Computed values

compound	space group	case	theory	remark	result	lab value
Ge2STe	No. 6	under +1.5% shear between [001] and [010]	PBEsol	-	average nearest-neighbour interatomic distance 2.555 Å; shortest S–neighbor distance in the first coordination shell 2.430 Å; largest S–ligand distance in the first coordination shell 2.552 Å	-
β-NbRu	-	-	SCAN	doubtful: it includes the strain energy of another functional's geometry	total energy with respect to the P4/mmm structure 25.72 meV/atom	-
Sc3In3AlN7	No. 8	(001) in-plane biaxial strain of +3%, no out-of-plane cell relaxation	r²SCAN	-	harmonic mean of the directional hole effective masses 0.822 m0; total energy per atom referenced to zero strain 29.14 meV/atom; mean in-plane stress (negative in compression) 12.92 GPa	-
Ga3NAs2	P3m1	-	PET-OMat-S (machine-learned potential)	-	C44 35.42 GPa	-
L12 Pt3Fe	-	-	MACE-MPA-0 (machine-learned potential)	not the ground state	Voigt–Reuss–Hill shear modulus 99.54 GPa; Young's modulus E in the Hill approximation 263.3 GPa; C11 346.9 GPa; C12 198.1 GPa; C44 121.0 GPa; VRH Poisson's ratio 0.323	-
BaCaTi2O6	No. 107	-	PBE	doubtful	harmonic mean of the directional hole effective masses 1.423 m0	-
hexagonal diamond silicon	No. 194	(10-10)-plane biaxial strain: -1%	PBE	without LO-TO splitting	highest optical phonon frequency at Γ 508 1/cm	unstrained Si (4-layer polytype, P63/mmc): highest zone-centre phonon 516 cm⁻¹ (powder, Raman at room temperature)
InScO3	No. 194	-	LDA	-	lowest optical phonon frequency at Γ (imaginary shown as negative) 70.05 1/cm	-
FeNi3	I4/mmm	-	WC	-	mean density of states in a window of roughly ±0.2 eV centred on EF 1.020 states/eV per atom; average band velocity magnitude at EF 2.352 10⁵ m/s; spin polarisation near the Fermi level -67.93 %; highest spin magnetic moment among all atomic sites 2.832 μ_B	FeNi3 (Cu3Au type, Pm-3m): ordered moment 2.97 μB (for Fe, ordered, neutron diffraction)
AlInP2	No. 164	-	PBE+D3(BJ)	-	mass density 3.935 g/cm^3; average nearest-neighbour interatomic distance 2.457 Å; lattice constant a 3.732 Å; cell parameter along the c axis 14.26 Å; mean distance between the indium site and the 3 closest atoms 2.784 Å	-
wurtzite CuI	P63mc	-	PBEsol	-	mean atomic volume 26.1 Å³/atom	volume 28.51 Å³/atom (diffraction)
SiGe	No. 194	-	r²SCAN	-	mean atomic volume 17.9 Å³/atom	-